Calculated properties

Q: What does GGA-PBE give for AuAg2Sn [P3m1, #156]?
A: The V/N is 20.1 Å^3/atom.

Task: estimate the MACE-MPA-0+D3(BJ) (machine-learned potential) result for ordered Hf0.25Zr0.75Se2 [P-3m1, #164].
Answer: V/N 24.4 Å^3/atom

Q: What does SevenNet-l3i5 (machine-learned potential) give for ordered Ge0.25Si0.75O2 [Pmmm, #47]?
A: The V/N is 8.4 Å^3/atom.

Q: What does GGA-PBEsol give for yttrium nickel borocarbide (YNi2B2C) [I4/mmm, #139] (5 GPa)?
A: The V/N is 10.3 Å^3/atom.

As measured, unstrained BaRuO3 (R-3m) has a volume of 13.78 Å³/atom (diffraction).
Task: estimate the CHGNet 0.3.0 (machine-learned potential) result for 4H-barium ruthenium trioxide (+2% biaxial strain parallel to (0001)).
Answer: V/N 14.4 Å^3/atom

Measurements on AuCu (P4/mmm) at ambient pressure find a volume of 14.39 Å³/atom (diffraction).
Task: estimate the WC result for L10 AuCu [P4/mmm] (at 6 GPa).
Answer: V/N 13.8 Å^3/atom

When unstrained Al2O3 (R-3c) is measured, the volume is 8.47 Å³/atom (diffraction).
Q: What does rigid-ion Morse (force field) give for α-Al2O3 [R-3c] (-3.6% biaxial strain in the (0001) plane)?
A: The V/N is 7.9 Å^3/atom.

As measured, unstrained Cu2O (Pn-3m) has a volume of 12.96 Å³/atom (diffraction).
Task: estimate the MACE-MPA-0 (machine-learned potential) result for cuprite (red copper oxide) (+1.2% biaxial strain parallel to (001)).
Answer: V/N 13.2 Å^3/atom

Q: What does SevenNet-0 (machine-learned potential) give for RuPdNi2Ge4 [Pm, #6]?
A: The V/N is 14.9 Å^3/atom.

Q: What does GGA-PBEsol give for ordered Sn0.5Ge0.5Se2 [P-421m, #113]?
A: The V/N is 25.3 Å^3/atom.

Task: estimate the SevenNet-l3i5 (machine-learned potential) result for InGaPAs [P3m1].
Answer: V/N 25.2 Å^3/atom

Q: What does GGA-PBE give for WFe22B6 [F-43m]?
A: The V/N is 10.2 Å^3/atom.

Task: estimate the GGA-PBE result for ErNbS4 [I-4m2, #119].
Answer: V/N 24.9 Å^3/atom

Q: What does GFN1-xTB (tight binding) give for Mo3NbS4Se4 [P3m1, #156]?
A: The V/N is 18.2 Å^3/atom.

Q: What does optB88-vdW give for Ga3Ge2 [R-3m, #166]?
A: The V/N is 20.5 Å^3/atom.

Task: estimate the PET-MAD-S 1.6 (machine-learned potential) result for ordered Sn1.5Ge1.5N4 [Pm, #6] (+3% biaxial strain parallel to (001)).
Answer: V/N 14.9 Å^3/atom

Task: estimate the GGA-PBEsol result for Ga3AlN2As2 [Cmm2] (-2% biaxial strain in the (001) plane).
Answer: V/N 15.9 Å^3/atom

Q: What does GGA-PBE give for CaZrRh6Si4 [P6/mmm]?
A: The V/N is 16.0 Å^3/atom.

Q: What does PET-MAD-S 1.6 (machine-learned potential) give for SnWO5 [Pm, #6]?
A: The V/N is 13.4 Å^3/atom.

Measurements on YCo4B (P6/mmm) find a volume of 12.54 Å³/atom (diffraction).
Q: What does GGA-PBEsol give for YCo4B [P6/mmm]?
A: The V/N is 11.8 Å^3/atom.

Measurements on Al (Fm-3m) at ambient pressure find a volume of 16.41 Å³/atom (diffraction).
Q: What does GGA-PBEsol give for dhcp aluminium [P63/mmc, #194] (1.5 GPa)?
A: The V/N is 16.0 Å^3/atom.

Q: What does GGA-PBEsol give for Ce2Li3Ag [R-3m, #166]?
A: The V/N is 20.7 Å^3/atom.

Q: What does PET-OMat-S (machine-learned potential) give for full-Heusler TaRu2Al (10 GPa)?
A: The V/N is 14.2 Å^3/atom.

Q: What does PET-OMAD-S+D3(BJ) (machine-learned potential) give for SiGe3O8 [C2/m]?
A: The V/N is 8.9 Å^3/atom.